First-principles data

Within MACE-MPA-0 (machine-learned potential), TaMoCo5Ru in P4/mmm is found to have a volume of 12.4 Å^3/atom. In the lab, unstrained AlAs (F-43m) shows a volume of 22.67 Å³/atom (diffraction). NiAs-type AlAs in P63/mmc, #194 ((0001) plane strained biaxially by +1%) was studied in GFN1-xTB (tight binding) (remark: doubtful: it relaxed to a cell whose proportions differ from the given one's by over 8%), where its volume equals 17.0 Å^3/atom. Co1 Fe3 Ni7 Pt1 in Pmmm, #47 ((001) plane strained biaxially by +1%) was studied in EAM (force field), where its volume equals 11.3 Å^3/atom. Cs1 Mo1 O6 Te1 in P312, #149 was studied in MACE-MPA-0 (machine-learned potential), where its volume equals 19.4 Å^3/atom. Ti2NbAl5 in I4/mmm was studied in LDA, where its volume equals 15.3 Å^3/atom. Within HSE06, In7 N4 P1 Sb2 in R3m, #160 is found to have a volume of 21.2 Å^3/atom. AgZn2GaO4 in Fmm2 was studied in SevenNet-0 (machine-learned potential), where its volume equals 13.2 Å^3/atom. Within SOGGA, Al4 Mo3 W2 in P-3m1, #164 is found to have a volume of 15.0 Å^3/atom. In the lab, unstrained Fe3Ge (P63/mmc) shows a volume of 12.21 Å³/atom (diffraction). L12 Fe3Ge (under uniaxial strain of +2% in the [001] direction) was studied in SCAN+rVV10, where its volume equals 12.1 Å^3/atom. Within MACE-MPA-0 (machine-learned potential), Ge1 Ni3 Si2 Ti3 in P-6, #174 is found to have a volume of 13.5 Å^3/atom. As measured, CdO (Fm-3m) has a volume of 12.94 Å³/atom (diffraction). Within LDA, monteponite (CdO) is found to have a volume of 12.4 Å^3/atom. Ag1 Al5 Ir1 Y1 in C2/m, #12 (under uniaxial strain of +2% in the [010] direction) was studied in HSE06, where its volume equals 18.4 Å^3/atom.